First-principles data

According to HSE, monoclinic lead tin zinc sulfide Pb3Sn2ZnS6 [C2/m] has an energy of formation of -0.49 eV per atom. At the MS-B86bl level, tetragonal PdIn8 intermetallic [I4/mmm] (remark: doubtful) shows a density of states within about 0.2 eV of the Fermi level of 0.453 states/eV per atom. According to GGA-PBEsol, YSc3In2N6 [Amm2] (-2.4% biaxial strain in the (001) plane) (remark: doubtful: two programs disagree under PBEsol) has a hole mass (harmonic mean over directions) of 0.497 m_e. At the WC level, trigonal titanium ruthenium iridium silicide TiRuIr2Si5 [P3m1] shows a theoretical band gap of 0.00 eV. At the PET-OMat-S (machine-learned potential) level, tetragonal PbGe2SeTe2 [I4/mmm] shows a lowest optical phonon at the zone centre (negative if imaginary) of -95.62 cm⁻¹. According to r²SCAN, tetragonal MgNi5Sn intermetallic [P4/mmm] has an energy of formation of 0.02 eV per atom. According to MEAM (force field), orthorhombic TiNi5 intermetallic [Cmmm] (remark: without LO-TO splitting) has a top optical phonon of 342 cm⁻¹. At the MS-B86bl level, hexagonal Ir4Co5Ni intermetallic [P-6m2] shows a density of states within about 0.2 eV of the Fermi level of 1.040 states/eV per atom, a spin polarisation near the Fermi level of -21.35 % and a largest spin moment on one atom of 1.882 μB. At the GFN1-xTB (tight binding) level, hexagonal BN (-3% isotropic strain within the (0001) plane) shows a mean electron mass of 0.70 electron masses. At the optB88-vdW level, Mg2Al2Te5 [P-3m1] (remark: doubtful) shows a mean electron mass of 0.15 electron masses. At the SCAN0 level, monoclinic C26H16O2 [P2_1/c] (P = 1.5 GPa) shows a theoretical smallest direct gap of 3.210 eV. At the MS-PBEl level, InAlS3 [Pm-3m] (remark: doubtful) shows a density of states within about 0.2 eV of the Fermi level of 0.937 states/eV per atom. At the GGA-PBEsol level, A15 AuZr3 (-3% isotropic strain within the (110) plane) shows a volume of 19.6 Å³ per atom. In the lab, unstrained AuZr3 (Pm-3n) shows a volume of 20.64 Å³/atom (diffraction). At the GGA-PBEsol level, orthorhombic Zr2Al3 intermetallic [Fdd2] (-3% isotropic strain within the (001) plane) shows a density of states within about 0.2 eV of the Fermi level of 0.542 states/eV per atom, an energy relative to the unstrained cell of 26.62 meV/atom and a mean in-plane stress, positive in tension of -8.152 GPa. At the r²SCAN level, monoclinic Pd2Pt2Ni7 intermetallic [C2/m] (keeping the Co2Pt2Ni7 lattice) shows a density of states within about 0.4 eV of the Fermi level of 1.075 states/eV per atom, a spin polarisation near the Fermi level of -69.53 % and a largest spin moment on one atom of 0.817 μB. At the GGA-PBEsol level, orthorhombic Au2Pd2SnBi intermetallic [Cmcm] shows an energy of formation of -0.23 eV per atom. At the MS-B86bl level, tetragonal Ni5Co2Sn intermetallic [I4/mmm] shows a net moment of 0.69 μB per atom. According to PET-OMat-S (machine-learned potential), tetragonal lutetium scandium indium nitride Lu2ScInN [P4/mmm] has a lowest optical phonon at the zone centre (negative if imaginary) of 106.0 cm⁻¹. At the rVV10 level, hexagonal Ne [P6_3/mmc] (P = 8 GPa) shows a volume of 11.6 Å³ per atom. At the r²SCAN level, Zn2SiO4-II (P = 2.5 GPa) shows a volume of 11.2 Å³ per atom. When Zn2SiO4 (R-3) at ambient pressure is measured, the volume is 12.46 Å³/atom (diffraction). According to PBEsol+SOC, Fe2AgMg3 [P4/mmm] has a theoretical band gap of 0.00 eV. At the LDA level, hexagonal Co3Ni intermetallic [P6_3/mmc] (P = 8 GPa) shows a net moment of 1.33 μB per atom. According to HSE, monoclinic Ga2InBP4 [Pm] has a volume of 19.2 Å³ per atom. According to PBEsol+D3, orthorhombic silver copper sulfide AgCuS [Cmcm] (-2% isotropic strain within the (001) plane) (remark: doubtful: it relaxed to a cell whose proportions differ from the given one's by over 8%) has a volume of 16.4 Å³ per atom. Measurements on unstrained AgCuS (Cmcm) find a volume of 18.00 Å³/atom (diffraction). At the r²SCAN level, hexagonal Sc3RuCoGa4 intermetallic [P-6] shows a density of states within about 0.2 eV of the Fermi level of 0.551 states/eV per atom. According to PET-OMat-S (machine-learned potential), tetragonal SnCsBr3 (+3% isotropic strain within the (001) plane) has a volume of 42.5 Å³ per atom. At the HSE level, orthorhombic silver iron gallium telluride AgFe2GaTe4 [Aem2] (remark: not the ground state; doubtful) shows a theoretical band gap of 0.54 eV. According to AM05, Ba2UCoS6 [Fm-3m] has a theoretical band gap of 0.00 eV. According to r²SCAN, trigonal radium magnesium bismuth hydride RaMgBiH [P3m1] has a bulk modulus of 33 GPa. At the rev-vdW-DF2 level, trigonal Mo3ZrSe2Te6 [P3m1] shows an energy of formation of -0.44 eV per atom. At the rVV10 level, triclinic platinum nickel palladium sulfide Pt2NiPdS8 [P-1] shows a density of states within about 0.4 eV of the Fermi level of 0.322 states/eV per atom. At the GGA-PBEsol level, TlPbI2Br [Pmmm] (at 1.5 GPa) shows a volume of 37.9 Å³ per atom.